compound	space group	system	method	remark	result	experimental value
In2CrTeO8	Cmmm	-	SCAN+rVV10	-	computed maximum bandgap in the neighbourhood of the Fermi energy 0.495 eV; computed E_LUMO − E_HOMO 0.292 eV	-
In4 N1 P3	Pmm2	S atom occupying a N lattice site, 1 in 4	hybrid DFT (HSE06)	-	computed maximum bandgap in the neighbourhood of the Fermi energy 0.318 eV; computed E_LUMO − E_HOMO 0.000 eV	-
ilmenite-type ZnSnO₃	R3̄	Se atom occupying a Zn lattice site, 1 in 8	DFT (r2SCAN)	-	computed maximum bandgap in the neighbourhood of the Fermi energy 1.610 eV; computed E_LUMO − E_HOMO 0.597 eV	undoped ZnSnO3 (R-3): optical gap 3.7 eV (at an unstated temperature, by optical absorption)
Al1 Au1 Br3 Cl1	-	S atom occupying a Br lattice site (site 2 of 3) in a sheet, 1 in 18	HSEsol	-	computed maximum bandgap in the neighbourhood of the Fermi energy 2.708 eV; computed E_LUMO − E_HOMO 1.598 eV; total magnetic moment per cell 1 μB; largest local magnetic moment (spin contribution) 0.401 μB	-
O3 Sc1 Y1	Pnma	Ti atom occupying a Sc lattice site, 1 in 8	hybrid DFT (HSE06)	-	computed maximum bandgap in the neighbourhood of the Fermi energy 3.062 eV; computed E_LUMO − E_HOMO 2.624 eV; total magnetic moment per cell 1 μB; largest local magnetic moment (spin contribution) 0.734 μB	O3 Sc1 Y1 (phase not stated): band gap 5.8 eV (film, co-sputtered on Ge)
As3 In6 P1 Sb2	P4̄m2	Zn atom occupying an In lattice site (next to 4 As), 1 in 12	hybrid DFT (HSE06)	-	computed maximum bandgap in the neighbourhood of the Fermi energy 0.250 eV; computed E_LUMO − E_HOMO 0.000 eV	-
Bi2Si3O9	P63/m	Rh substituting for Bi, 1 in 4	MN15-L	-	computed maximum bandgap in the neighbourhood of the Fermi energy 2.382 eV; computed E_LUMO − E_HOMO 2.382 eV	-
Ca1 F5 Mn1	C2/c	Cd atom occupying a Ca lattice site, 1 in 4	r²SCAN0	not the ground state; doubtful	computed maximum bandgap in the neighbourhood of the Fermi energy 4.117 eV	-
O3 Sn2 Zn1	Pmn2₁	neutral O monovacancy (next to 1 Sn and 2 Zn), 24-atom cell	PBE0	-	computed maximum bandgap in the neighbourhood of the Fermi energy 1.784 eV; computed E_LUMO − E_HOMO 1.784 eV	-
Al3 As4 In4 P3	Cm	Pb atom occupying an In lattice site (site 3 of 4), 1 in 12	DFT (r2SCAN)	-	computed maximum bandgap in the neighbourhood of the Fermi energy 0.271 eV; computed E_LUMO − E_HOMO 0.000 eV	-
Mg1 S1 Te3 Zn3	Amm2	neutral antisite S on the Te sublattice (next to 1 Mg and 3 Zn), 32-atom cell	hybrid DFT (HSE06)	-	computed maximum bandgap in the neighbourhood of the Fermi energy 1.406 eV; computed E_LUMO − E_HOMO 1.406 eV	-
Pb6 S1 Se3 Te2	Pmm2	Sn atom occupying a Pb lattice site (site 2 of 6), 1 in 12	hybrid DFT (HSE06)	-	computed maximum bandgap in the neighbourhood of the Fermi energy 0.691 eV; computed E_LUMO − E_HOMO 0.691 eV	-
Gd1 K1 Te2	R3̄m	neutral Gd monovacancy, 28-atom cell	hybrid DFT (HSE06)	doubtful: the k-points may have missed a band edge, or a crossing of bands	computed maximum bandgap in the neighbourhood of the Fermi energy 2.009 eV	-
Hf1 Mg2 N4 Zr1	P2/m	Bi atom occupying a Zr lattice site, 1 in 4	hybrid DFT (HSE06)	-	computed maximum bandgap in the neighbourhood of the Fermi energy 0.779 eV; computed E_LUMO − E_HOMO 0.000 eV	-
zircon-type HfSiO₄	-	Pd atom occupying a Hf lattice site, 1 in 8	r²SCAN+rVV10	-	computed maximum bandgap in the neighbourhood of the Fermi energy 3.945 eV; computed E_LUMO − E_HOMO 1.081 eV	undoped HfSiO4 (amorphous): band gap 6.0 eV
K3TaSe2Po2	Fmm2	-	hybrid DFT (HSE06)	-	computed maximum bandgap in the neighbourhood of the Fermi energy 1.986 eV; computed E_LUMO − E_HOMO 1.986 eV	-